## CsRbCu2BrCl3 [Cm]
HSE06 results
computed smallest direct gap: 3.274 eV

## V3Cu [Cmmm]
SevenNet-l3i5 (machine-learned potential) results
shear modulus (Hill average): 40.33 GPa
Young's modulus (Hill average): 111.2 GPa
Poisson's ratio (Hill average): 0.378
longitudinal speed of sound in a polycrystal: 5.498 km/s
transverse speed of sound in a polycrystal: 2.432 km/s
elastic Debye temperature: 346.0 K

## YTiNO2 [I212121]
MACE-MPA-0 (machine-learned potential) results
bulk modulus: 189 GPa

## B11 TiAu [P4/nmm]
r2SCAN results
remark: without LO-TO splitting
top optical phonon: 287 cm⁻¹

## PtCu2Al [P4/mmm]
HSE06 results
remark: doubtful: it includes the strain energy of another functional's geometry
energy of formation: -0.55 eV per atom

## Ta2Nb2VN5 [P-6m2]
PBEsol+DMFT results
largest lasting moment of a d shell in the paramagnet: 0.039 μB
largest instantaneous moment of a d shell: 1.689 μB
mass enhancement of the quasiparticles: 1.122

## YTaGe [P4/nmm]
HISS+SOC results
volume: 21.0 Å³ per atom

## NiAs-type TiSe, +2% equibiaxial strain in (11-20), other strain components zero
HISS results
remark: without LO-TO splitting
top optical phonon: 273 cm⁻¹

## Zr2TaCN [C2], at the lattice parameters of Zr2VCN
r²SCAN-L results
density of states within about 0.2 eV of the Fermi level: 0.335 states/eV per atom

## Mn3Ge [Fm-3m]
vdW-DF-cx results
remark: doubtful: it includes the strain energy of another functional's geometry
energy of formation: 0.20 eV per atom

## RbAuICl [R3m]
r2SCAN results
volume: 50.4 Å³ per atom

## Pd5GaP [P4/mmm]
HSE06 results
energy of formation: -0.76 eV per atom

## LaSeCl [Pmmn]
SevenNet-l3i5+D3(BJ) (machine-learned potential) results
remark: doubtful: it relaxed to a cell whose proportions differ from the given one's by over 8%
bulk modulus: 50 GPa

## Au2GeS3 [Cc]
MACE-MPA-0 (machine-learned potential) results
bulk modulus: 22 GPa

## WMn2 [Fd-3m]
PBEsol+DMFT results
largest lasting moment of a d shell in the paramagnet: 0.410 μB
largest instantaneous moment of a d shell: 2.026 μB
mass enhancement of the quasiparticles: 1.399

## CdSnN2 [I-42d]
PET-MAD-S 1.6 (machine-learned potential) results
energy of formation: 0.09 eV per atom

## Sr2CdO2ClBr [I4mm]
MS1 results
volume: 21.5 Å³ per atom

## LiCu3 [Pmm2]
optB88-vdW results
volume: 12.0 Å³ per atom

## CuHg2AlS4 [I-4]
r2SCAN results
remark: without LO-TO splitting
top optical phonon: 432 cm⁻¹

## AuH4WNS4 [I-4]
MACE-MPA-0+D3(BJ) (machine-learned potential) results
lowest optical phonon at the zone centre (negative if imaginary): -160.5 cm⁻¹

## CoFI [P21/m]
r²SCAN+rVV10 results
density: 5.300 g/cm³
mean distance to the nearest neighbour: 2.214 Å
lattice constant a: 5.652 Å
lattice constant b: 3.722 Å
lattice constant c: 6.430 Å
β of the conventional cell: 108.4 °

## Rh3Pt3Au2Zn4 [I4/mmm], ε_[001] = -0.8%, uniaxial
SevenNet-0 (machine-learned potential) results
energy relative to the unstrained cell: 0.062 meV/atom
uniaxial stress, positive in tension: -0.167 GPa

## MgGeN2 [R-3m]
revPBE0 results
computed band gap: 4.60 eV
lab value: MgGeN2 (Pna21): band gap = 4.28 eV (film, optical transmittance)

## YLuNb2O8 [Cm]
PBEsol results
energy of formation: -3.14 eV per atom

## LaLuCu2O2Te2 [P4mm]
HSE06 results
computed smallest direct gap: 2.175 eV

## Mg3CdSTe3 [R3m]
PET-OMat-S (machine-learned potential) results
volume: 31.8 Å³ per atom

## NaLiZrF6 [P312]
WC results
computed smallest direct gap: 6.997 eV

## half-Heusler NbIrGe [F-43m]
PET-OMat-S (machine-learned potential) results
bulk modulus: 189 GPa

## InAl4PSb4 [I-4]
BEEF-vdW results
energy of formation: -0.21 eV per atom

## Lu2Mg [P63/mmc]
HSE06 results
density of states within about 0.2 eV of the Fermi level: 0.771 states/eV per atom
shear modulus (Hill average): 30.36 GPa
Young's modulus (Hill average): 73.72 GPa
elastic constant C11: 82.17 GPa
elastic constant C12: 24.20 GPa
elastic constant C13: 18.85 GPa

## Sr2RuAgSi2 [P-4m2]
r²SCAN+rVV10 results
density of states within about 0.2 eV of the Fermi level: 0.473 states/eV per atom

## ordered AgCl0.75Br0.25 [I-42m], ε_[001] = +1.5%, uniaxial
r²SCAN+D3(BJ)-ATM results
volume: 27.2 Å³ per atom